DFT results

- tetragonal Sr3Ta2SnO9 in P4/mmm, #123: MACE-MPA-0 (machine-learned potential) bulk modulus B 140 GPa
- HfSn3O8 in C2/m, +2.4% biaxial strain in the (001) plane: DFT (PBEsol) d_max from Hf to its first coordination shell 2.090 Å, perpendicular strain ε_⊥ along the (001) normal -3.093 %
- InSb-I, +0.5% uniaxial strain along [111]: DFT (r2SCAN) mean atomic volume 35.3 A^3/atom [experimental value: unstrained InSb (F-43m): volume = 34.12 Å³/atom (diffraction)]
- 1T-RhTe2 in P-3m1, #164: PBE+D3(BJ) (remark: without LO-TO splitting) ω_max(Γ) 197 1/cm
- monoclinic CdNi4O7 in C2/c, #15: PBE+U enthalpy of formation -0.84 eV per atom
- tetragonal Ba3Hf3Al2 in P-4m2, #115, at 6 GPa: DFT (PBEsol) lattice constant a 4.685 Å, unit-cell edge length c 8.950 Å, crystal density 8.467 g/cm3, avg. NN distance r_NN 3.137 Å, minimum first-shell coordination distance d_min of Hf 3.035 Å, d_max from Hf to its first coordination shell 3.312 Å
- CuPt-ordered InGaSb2 in R3m, #160, -1% biaxial strain in the (11-20) plane: DFT (PBEsol) average DOS within approximately ±0.2 eV of the Fermi level 0.027 states/eV per atom, strain energy E_s 1.842 meV atom⁻¹, mean in-plane normal stress in the tension-positive convention -0.937 GPa
- Sr2HfTiO6 in P4/mmm, at 6 GPa: DFT (LDA) mean atomic volume 12.1 A^3/atom
- tetragonal BaPd2Bi2 in P4/mmm, #123: DFT (PBEsol) crystal density 9.581 g/cm3, avg. NN distance r_NN 2.945 Å, lattice constant a 4.586 Å, unit-cell edge length c 6.331 Å, average of the 6 shortest interatomic distances from the Bi site 2.907 Å
- LiBiO3 in R-3c: DFT (PBE) mean atomic volume 12.4 A^3/atom
- eta-AuSn4 in Ccce, #68: DFT (r2SCAN) enthalpy of formation 0.02 eV per atom [experimental value: AuSn4 (η, Aea2): formation enthalpy = -38.7 kJ/mol, or -0.0802 eV/atom (273 K)]
- monoclinic W3MoSi8 in C2/m, #12, -2.25% uniaxial strain along [100]: r2SCAN+rVV10 average DOS within approximately ±0.4 eV of the Fermi level 0.096 states/eV per atom
- Hf2ZrS4Se2, sheet, +1.6% uniaxial strain along a shortest lattice vector: HSE06@PBE ionisation energy 6.63 eV
- tetragonal Ni2AsBr in P-4m2, #115: DFT (PBE) mean atomic volume 19.0 A^3/atom
- rhombohedral Li5As in R32, #155: PET-MAD-S 1.6 (machine-learned potential) mean atomic volume 16.5 A^3/atom
- cubic perovskite BaMoO3 in Pm-3m, #221: DFT (PBE) average DOS within approximately ±0.2 eV of the Fermi level 0.400 states/eV per atom
- orthorhombic MnCo2NiAl4 in Pmmm, #47, P4/mmm order: WC (remark: doubtful: it includes the strain energy of another functional's geometry) ΔE vs. Pmmm order 9.307 meV atom⁻¹
- Zn4S3O in P3m1, +1% biaxial strain in the (0001) plane: DFT (PBEsol) theoretical band gap 0.84 eV
- HfTeF2 in P4/mmm, +2% biaxial strain in the (001) plane: RPBE strain energy E_s 11.80 meV atom⁻¹, mean in-plane normal stress in the tension-positive convention 3.522 GPa
- tetragonal PbSi9 in I-4, #82: GFN1-xTB (tight binding) mean atomic volume 23.5 A^3/atom
- AuCuV2S4 in P-6m2: PET-OMat-S (machine-learned potential) minimum optical phonon frequency ω_min at the Γ point (imaginary modes negative) 40.58 1/cm
- NbV2C2Sn in Imm2, at 3 GPa: DFT (r2SCAN) lattice constant a 3.039 Å, lattice parameter b 3.244 Å, unit-cell edge length c 18.61 Å, crystal density 6.110 g/cm3, avg. NN distance r_NN 2.074 Å, average V-site bond length (first coordination sphere) 1.917 Å
- wurtzite InN: hybrid DFT (HSE06) theoretical band gap 0.55 eV [experimental value: band gap = 0.7 eV (approximate)]
- orthorhombic CdCoF4 in Cmmm, #65: DFT (PBEsol) magnetic moment per atom 0.50 μB/atom